With DFT (r2SCAN), we obtain for Ba$_3$PbRhO$_6$ (space group R$\bar{3}$c, No. 167) a heat of formation of -2.14 eV per atom.

Calculations on Hf2SeS3 (space group P-3m1) with r2SCAN+rVV10 yield a heat of formation of -1.74 eV per atom.

Calculations on La$_{12}$ZnSi$_5$ (space group Immm, No. 71) with DFT (r2SCAN) yield a heat of formation of -0.49 eV per atom.

Calculations on V4WAl (space group Cmmm) with DFT (r2SCAN) yield a heat of formation of -0.12 eV per atom.

With DFT (r2SCAN), we obtain for Y2Cu5Zn5 (space group Pmmm) a heat of formation of -0.28 eV per atom.

With DFT (r2SCAN), we obtain for Sr$_2$AgAu$_3$Zn$_4$ (space group P$\bar{4}$m2, No. 115) a heat of formation of -0.48 eV per atom.

Calculations on Cu$_2$FeBr$_6$ (space group C2/c, No. 15) with r2SCAN+U+rVV10 yield a heat of formation of -0.47 eV per atom.

With DFT (r2SCAN), we obtain for Sc$_3$Ni$_6$In$_2$ (space group Im$\bar{3}$m, No. 229) a heat of formation of -0.39 eV per atom.

With DFT (r2SCAN), we obtain for K3Sr(CO3)(PO4) (space group P21/m) a heat of formation of -2.42 eV per atom.

With r2SCAN+U, we obtain for Ce$_3$UO$_8$ (space group R$\bar{3}$m, No. 166) a heat of formation of -3.77 eV per atom.

Calculations on Rh2S3 (space group R-3c) with DFT (r2SCAN) yield a heat of formation of -0.63 eV per atom. Experimentally, Rh2S3 (Pbcn) has a formation enthalpy of -260 kJ/mol (298 K, thermochemical tables).

With r2SCAN+rVV10, we obtain for C$_2$H$_8$FN$_4$O$_4$P (space group Cc, No. 9) a heat of formation of -0.98 eV per atom.

With DFT (r2SCAN), we obtain for SrAgAs (space group P$\bar{6}$2m, No. 189) a heat of formation of -0.88 eV per atom.

Calculations on TlH3Cl6 (space group R3m) with r2SCAN+rVV10 yield a heat of formation of -0.67 eV per atom.

With r2SCAN+rVV10, we obtain for BaCu2P2Se6 (space group P-1) a heat of formation of -0.55 eV per atom.

With DFT (r2SCAN), we obtain for Fe2Rh3Si (space group Cmmm) a heat of formation of -0.45 eV per atom.

With r2SCAN+rVV10, we obtain for C$_{12}$H$_8$Cu$_2$N$_4$S$_3$ (space group P2/c, No. 13) a heat of formation of 0.07 eV per atom.

Calculations on Tl2USe2S2 (space group Immm) with r2SCAN+rVV10 yield a heat of formation of -0.85 eV per atom.

With DFT (r2SCAN), we obtain for Y$_6$SbP$_3$S$_2$ (space group C2/m, No. 12) a heat of formation of -1.95 eV per atom.

With r2SCAN+rVV10, we obtain for Ca$_6$Bi$_2$P (space group P2$_1$/c, No. 14) a heat of formation of -0.93 eV per atom.

With DFT (r2SCAN), we obtain for Y7S8 (space group Fm-3m) a heat of formation of -2.35 eV per atom.

Calculations on Ba$_2$Sr$_2$Au (space group P4/mmm, No. 123) with DFT (r2SCAN) yield a heat of formation of -0.35 eV per atom.

Calculations on VMoCoPt (space group Pmmm, No. 47) with DFT (r2SCAN) yield a heat of formation of -0.24 eV per atom.

With DFT (r2SCAN), we obtain for Ac$_2$MnO$_2$Se$_2$ (space group P$\bar{4}$m2, No. 115) a heat of formation of -2.69 eV per atom.

With r2SCAN+U, we obtain for perovskite CrPuO$_3$ a heat of formation of -3.02 eV per atom.

Calculations on Zr3Rh4In (space group Pmma) with DFT (r2SCAN) yield a heat of formation of -0.81 eV per atom.

Calculations on Sr$_2$Rh$_5$Bi$_4$ (space group Fmmm, No. 69) with DFT (r2SCAN) yield a heat of formation of -0.33 eV per atom.

With DFT (r2SCAN), we obtain for CaEu2ReO6 (space group P21/c) a heat of formation of -2.81 eV per atom.

With DFT (r2SCAN), we obtain for La$_2$Cu$_2$In (space group P4/mbm, No. 127) a heat of formation of -0.37 eV per atom.

Calculations on KSm(SO4)2·H2O (space group P21/c) with DFT (r2SCAN) yield a heat of formation of -2.03 eV per atom.

With r2SCAN+rVV10, we obtain for La$_2$AgAlSe$_5$ (space group Cmc2$_1$, No. 36) a heat of formation of -1.60 eV per atom.

Calculations on CoInCr$_4$Se$_8$ (space group F$\bar{4}$3m, No. 216) with DFT (r2SCAN) yield a heat of formation of -0.74 eV per atom.